ordered Ge0.5Si0.5O2 (space group C2, monoclinic) by DFT-PBEsol → CBM effective mass 0.59 m_e
zinc manganese nickel oxide (ZnMnNiO4) (space group Imma, orthorhombic) by DFT-PBEsol → net spin moment 0.14 Bohr magnetons per atom; vs experimental value: ZnMnNiO4 (spinel, Fd-3m): saturation moment per atom 0.124 μB
CaZrO2I2 (space group P4mm), at 1 GPa by DFT (LDA) → computed direct band gap 2.205 eV
TaNb2C3 (space group P-3m1), on the lattice of TaNb2N3 by DFT-PBEsol → N(E) within ~0.2 eV of EF 0.328 states/eV per atom
In4S2SeTe (space group P3m1, trigonal), +1% (0001) biaxial strain by PBE+D3(BJ) → relative change in the (0001) interplanar spacing -0.755 %
nickel manganese sulfide (Ni6MnS8) (space group Fm-3m, cubic) by DFT-r2SCAN (remark: doubtful) → mean atomic volume 14.1 Å³ per atom
iron nickel boride (FeNiB2) (space group Amm2, orthorhombic), -1% axial strain in the [010] direction by DFT-PBEsol → N(E) within ~0.2 eV of EF 0.460 states/eV per atom, average electron speed at the Fermi level 2.892 10⁵ m/s, DOS spin polarization near EF 5.60 %, maximum site-projected spin moment 0.806 μB, strain energy Es 0.609 meV per atom, uniaxial stress (tension positive) -2.333 GPa
Al2Ga2N3Sb (space group Pm, monoclinic) by PET-OMat-S (machine-learned potential) → mean atomic volume 14.8 Å³ per atom
MnP-type NiSi (space group Pnma) by PET-MAD-S 1.6 (machine-learned potential) → mean atomic volume 11.9 Å³ per atom; vs experimental value: volume 12.10 Å³/atom (diffraction)
NiMnSb (space group I-4m2), on the lattice of AuMnSb by DFT-PBEsol → N(E) within ~0.4 eV of EF 0.644 states/eV per atom, maximum site-projected spin moment 4.081 μB; vs experimental value: unstrained NiMnSb (F-43m): ordered moment 3.85 μB (for Mn, XMCD sum rules)
iron silicide (Fe5Si3) (space group P63/mcm, hexagonal), -1% (0001) biaxial strain by RPBE → net spin moment 1.00 Bohr magnetons per atom; vs experimental value: unstrained Fe5Si3 (D8_8 (Mn5Si3 type), P63/mcm): saturation moment per atom 0.606 μB (0 K)
Ge3PdPt3Si (space group Pm, monoclinic), +1.6% (010) biaxial strain by DFT-PBEsol → mean atomic volume 16.0 Å³ per atom